Computed values

PET-OMat-S (machine-learned potential) predicts that Hf3Zr (space group P-6m2, no. 187) has a bulk modulus of 102 GPa.
SCAN predicts that B2C2Ir6LuY (space group P-6m2, no. 187) (remark: doubtful: it includes the strain energy of another functional's geometry) has a mixing enthalpy with respect to P6/mmm LuYIr6B4 and P6/mmm LuYIr6C4 of -8.972 meV atom⁻¹.
GGA-PBEsol predicts that GeLi4O4 (space group Cmcm, no. 63) has a unit-cell edge length a of 7.782 Å, a cell length b of 7.328 Å and a lattice parameter c of 6.045 Å. As measured, GeLi4O4 (Cmcm) has a = 7.772 Å (polycrystal, powder X-ray Rietveld refinement, on the paper's own axes).
HSE03 predicts that a 2D sheet of HfS4Se2Sn3Te2 has a calculated band gap of 0.0 eV.
optB88-vdW predicts that a neutral interstitial H atom (H(i)) in NbSSe (space group Pm, no. 6) (supercell of 36 atoms) has a mean density of states in a window of roughly ±0.4 eV centred on EF of 0.580 states/eV per atom.
optB88-vdW predicts that the (010) facet of HfN2TiZr2 (space group Amm2, no. 38) (d_slab = 11.4 Å) has a work function of 2.8 eV.
LAK predicts that Mo-site Ta (TaMo) in MoTi (space group Pm-3m, no. 221) (1 of 16 replaced) (remark: doubtful: it includes the strain energy of another functional's geometry) has a substitution energy of 0.0 eV.
GGA-PBE gives the (110) facet of AlCo2Nb (space group P4/mmm, no. 123) (d_slab = 4.0 Å) a surface energy σ of 2.1 J m-2.
MACE-MPA-0 (machine-learned potential) gives the (010) surface of MgCd4STe4 (space group Cm) (6.9 Å film) a surface energy σ of 0.2 J m-2.
r2SCAN meta-GGA predicts that a neutral C vacancy (VC) in C3Si5 (space group P-43m, no. 215) (32-site supercell, μ_C at the C-rich limit) has an E_f of -0.2 eV.
r2SCAN meta-GGA gives AlInMgO4 (space group Imma, no. 74) a unit-cell edge length a of 5.919 Å, a cell length b of 6.128 Å and a lattice parameter c of 8.599 Å.
GGA-PBEsol predicts that the (010) facet of GeSi3Ta2 (space group Amm2, no. 38) (d_slab = 9.3 Å) has a calculated band gap of 0.0 eV. Experimentally, bulk TaGe0.5Si1.5 (alloy) has a band gap of 0 eV (metallic, no gap).
r2SCAN meta-GGA predicts that O6SnSr2Ti (space group I4/m, no. 87) has a volume per atom of 13 Å³/atom.
PET-MAD-S 1.6 (machine-learned potential) predicts that Ga6AsP4N (space group P1) has a volume per atom of 19 Å³/atom.
r²SCAN+rVV10 gives a sheet of SnPt2S6 (space group C2/m) (1 layer) an ionization energy of 6.4 eV.
MACE-MPA-0+D3(BJ) (machine-learned potential) gives the (010) surface of In2Al2N3P (space group Cm) (8.8 Å film) a surface energy σ of 1.3 J m-2.
r2SCAN meta-GGA gives Sn-site Ga (GaSn) (site 2 of 6) in C5GeSn6 (space group P3m1, no. 156) (1 of 18 replaced) a unit-cell edge length a of 3.638 Å, a lattice parameter c of 18.31 Å, a d_avg (doped site to nearest atom) of 1.968 Å and an atomic volume change ΔΩ/Ω0 of -1.638 %.
rev-vdW-DF2 gives a 2D sheet of SeTeW (space group P6_3mc, no. 186) (thickness 1 layer) a formation enthalpy of -0.2 eV per atom.
r2SCAN meta-GGA gives MnCoP (space group P-62m) (remark: doubtful: the average over energy may be far from the value at the Fermi level itself, and can even change the other way) a mean density of states in a window of roughly ±0.4 eV centred on EF of 0.421 states/eV per atom and a near-EF spin polarization of -47.10 %.
DFT-LDA gives the (100) surface of Co2NiSi6 (space group I4/mmm) (5.6 Å film) a mean density of states in a window of roughly ±0.2 eV centred on EF of 0.513 states/eV per atom.
GGA-PBEsol gives the (100) facet of Al4Ba (space group I4/mmm, no. 139) (d_slab = 18.1 Å) a calculated band gap of 0.0 eV.
r2SCAN meta-GGA gives a 2D sheet of CdI2-type FeI2 (N = 2 layers) (remark: not the ground state) a mean density of states in a window of roughly ±0.2 eV centred on EF of 0.891 states/eV per atom, a near-EF spin polarization of -100 % and a largest atomic spin magnetic moment of 3.505 μB.
SCAN gives F6TiTl2 (space group P-3m1, no. 164) (remark: doubtful: it includes the strain energy of another functional's geometry) a formation enthalpy of -3.0 eV per atom.
r²SCAN+D3(BJ) gives a 2D sheet of Se3TeW2 (space group C2/m, no. 12) (N = 2 layers) an electron effective mass m* of 0.65 mₑ.